Simulation summary

Cu3Au-type PtCu$_{3}$
functional: PBE
cell length a: 3.729 Å
expt.: a = 3.682 Å (ordered Cu3Au type)

tetragonal lanthanum dicarbide (I4/mmm, #139)
functional: r2SCAN+D4
cell length a: 3.939 Å
unit cell dimension c: 6.564 Å
expt.: a = 3.934, c = 6.572 Å (diffraction)